First-principles data

When substitutional germanium on the phosphorus site (Ge_P) in hexagonal Ba1 Cu1 P1 [P63/mmc, No. 194] (substitution level 1/8) is calculated with DFT (PBE), the density of states N(E) averaged over approximately EF ± 0.4 eV is 0.278 states/eV per atom.

When O substituting for N in Ti2CN [R-3m] (14.3% O) is calculated with r2SCAN meta-GGA, the density of states N(E) averaged over approximately EF ± 0.4 eV is 0.323 states/eV per atom.

When substitutional tin on the germanium site (Sn_Ge) (next to 6 Pd and 3 Ti) in hexagonal Ge1 Pd1 Ti1 [P-62m, No. 189] (substitution level 1/9) is calculated with DFT (PBEsol), the density of states N(E) averaged over approximately EF ± 0.4 eV is 0.648 states/eV per atom.

When a neutral magnesium vacancy (V_Mg) in tetragonal Ag1 Mg1 Sb1 [I-4m2, No. 119] (biaxially strained by +1.2% in the (001) plane, cell of 24 atoms) is calculated with DFT-LDA, the density of states N(E) averaged over approximately EF ± 0.4 eV is 0.229 states/eV per atom.

When substitutional niobium on the zirconium site (Nb_Zr) in trigonal Hf1 N3 Zr2 [P-3m1, No. 164] (substitution level 1/8) is calculated with DFT (PBEsol), the density of states N(E) averaged over approximately EF ± 0.4 eV is 0.334 states/eV per atom.

We ran DFT (PBE) on a freestanding sheet of Se4 Ti1 Zr1 (remark: doubtful: the average over energy may be far from the value at the Fermi level itself, and can even change the other way) and found that its density of states N(E) averaged over approximately EF ± 0.4 eV is 0.192 states/eV per atom.

When substitutional tin on the gallium site (Sn_Ga) (site 2 of 6) in trigonal As1 Ga6 N5 [P3m1, No. 156] (16.7% Sn doping) is calculated with DFT-LDA, the density of states N(E) averaged over approximately EF ± 0.4 eV is 0.202 states/eV per atom.

When LaCrGe3 [P63/mmc] is calculated with DFT (PBE), the density of states N(E) averaged over approximately EF ± 0.4 eV is 0.399 states/eV per atom, the degree of spin polarisation around EF is -16.90 % and the largest local spin magnetic moment μ_spin is 1.466 μB. In the lab, it shows an ordered moment of 1.25 μB (hexagonal BaNiO3-type, for Cr).